## MoW2TaS8 in P1
LDA results
remark: doubtful
density of states within about 0.4 eV of the Fermi level: 0.241 states/eV per atom

## 2H-ZnSe
rev-vdW-DF2 results
remark: doubtful: it includes the strain energy of another functional's geometry
energy of formation: -0.7 eV/atom
experiment: ZnSe (F-43m): formation enthalpy = -170.3 kJ/mol

## WMo in Cmmm, (100) surface, 4.8 Å film
PBE results
density of states within about 0.2 eV of the Fermi level: 2.001 states/eV per atom

## Ni2GeSi in P21/m, (010) surface, 8.4 Å film
PBEsol results
density of states within about 0.2 eV of the Fermi level: 0.446 states/eV per atom

## TiGeSi in F222, (110)-oriented surface, 6.3 Å film
PBEsol results
work function: 4.7 eV

## ReNbSi in P-62m, (10-10)-oriented surface, 17.7 Å film
r2SCAN results
density of states within about 0.2 eV of the Fermi level: 0.494 states/eV per atom

## omega-Ti, (11-20)-oriented surface, 6.9 Å film
PBE results
surface energy: 2.1 J/m2
experiment: Ti (P63/mmc): mean surface energy = 1.7 J/m²

## Ga2AlAs3 in Cm, neutral As vacancy (next to 1 Al and 3 Ga), 30-atom cell
HSE06 results
largest spin moment on one atom: 0.173 μB

## TiHf2CN2 in P3m1, neutral missing Hf atom (next to 6 N), 24-atom cell
PBE results
density of states within about 0.4 eV of the Fermi level: 0.199 states/eV per atom

## matlockite-type BaFCl in P4/nmm
r2SCAN results
volume: 23 Å³/atom
experiment: volume = 23.56 Å³/atom (diffraction)

## alpha-CaF2, S incorporated on the F sublattice, 1 in 32
PBEsol results
net spin moment of the cell: 1 μB
largest spin moment on one atom: 0.576 μB

## Zn5Cd2MgO8 in P3m1, neutral antisite Zn on the Cd sublattice (site 2 of 2), 48-atom cell
PBEsol results
mean outward shift of the defect site's first shell of neighbours: -0.189 Å
largest shift of a host atom: 0.304 Å